Calculated properties

Formula; Space group; Case; Functional; Remark; VBM depth below vacuum [eV]; experimental value
(100) tetragonal CsK2OsO4 surface; No. 119; 12.8 Å film; DFT-HSE06; -; 3.92; -
Ga4BAs3Sb2; R3m; (11-20) surface, 4.0 Å film; HISS; -; 5.75; -
monoclinic SnI2; No. 12; two-dimensional (2D) nanosheet, 2 layers; optB88-vdW; -; 6.02; SnI2 (C2/m): ionisation energy = 5.64 eV (film, UPS)
SrPtWO6; P312; (11-20) surface, 10.5 Å film; DFT-HSE06; doubtful: a missing or small moment may come from starting with too little spin, or none; 6.80; -
(10-10) rhombohedral AgBr3 surface; No. 166; 12.1 Å film; DFT-PBEsol; -; 6.07; -
(11-20) hexagonal SrHgPb surface; No. 186; 7.5 Å film; DFT-HSE06; -; 3.81; -
(100) tetragonal Cs2HgSnTe4 surface; No. 121; 4.5 Å film; DFT (LDA); -; 5.05; -
(110) tetragonal CdO surface; No. 140; 10.8 Å film; OFR2; -; 4.75; -
monoclinic W2SnS5Te; No. 8; two-dimensional (2D) nanosheet, 2 layers; r²SCAN+rVV10; doubtful; 5.96; -
(100) GdAlO3 perovskite surface; No. 62; 8.0 Å film; DFT-HSE06; -; 7.18; -
CdAlAsSe; R3m; (11-20) surface, 6.2 Å film; PBEsol+D3(BJ); -; 5.44; -
(001) monoclinic AuAlS2 surface; No. 15; 5.8 Å film; rev-vdW-DF2; -; 6.18; -
(110) fluorite-type HgF2 surface; -; 21.5 Å film; DFT-r2SCAN; -; 7.61; -
MgZn3O4; I4/mmm; (100) surface, 6.4 Å film; DFT-PBEsol; -; 4.85; -
monoclinic WMoS2Se2; No. 10; two-dimensional (2D) nanosheet, 1 layer; MS1; doubtful; 5.98; -
(11-20) rhombohedral NaHgF3 surface; No. 161; 11.7 Å film; DFT-HSE06; -; 8.37; -
BeZn2S3; Imm2; (010) surface, 21.9 Å film; DFT (LDA); -; 6.18; -
Ba3In2Bi4; -; (010)-oriented slab, about 7 Å thick (on the ordered crystal's own axes), with Al for the outermost In; WC; -; 3.22; -
(001) orthorhombic LaAuS2 surface; No. 51; 5.8 Å film; HISS; -; 5.10; -
(001) monoclinic RbHgSbSe3 surface; No. 14; 12.6 Å film; DFT-r2SCAN; -; 4.33; -
(110) tetragonal GeSi3 surface; No. 122; 11.6 Å film, hydrogen-capped; DFT-PBEsol; -; 4.54; -
LaZnPO; P4/nmm; (100) surface, 10.0 Å film; BEEF-vdW; -; 4.12; -
(001) monoclinic K2OsBr6 surface; No. 12; 5.9 Å film; DFT-HSE06; -; 6.11; -
(100) orthorhombic In3AsSSe2 surface; No. 31; 6.2 Å film; DFT-HSE06; -; 6.16; -
LiYI4; P2/m; sheet, 2 layers; r²SCAN+D3(BJ); -; 6.65; -
K2PtH4; P42/mnm; (100) surface, 5.6 Å film; DFT-HSE06; -; 5.46; -
rhombohedral Lu2PbCl2; No. 166; two-dimensional (2D) nanosheet, 2 layers; HSE06+D3(BJ); -; 3.37; -
(11-20) trigonal BaV2F6 surface; No. 162; 11.0 Å film; HISS; not the ground state; 5.32; -
CaY2Se4; Imma; (110) surface, 14.5 Å film; r²SCAN+rVV10; -; 5.44; -
(110) orthorhombic YLuS3 surface; No. 63; 10.7 Å film; DFT-PBEsol; -; 5.27; -
(010) monoclinic SrAuSbSe3 surface; No. 11; 6.0 Å film; DFT-PBEsol; -; 4.69; -
(001) monoclinic GaAlP2 surface; No. 11; 12.9 Å film; DFT (LDA); -; 5.25; -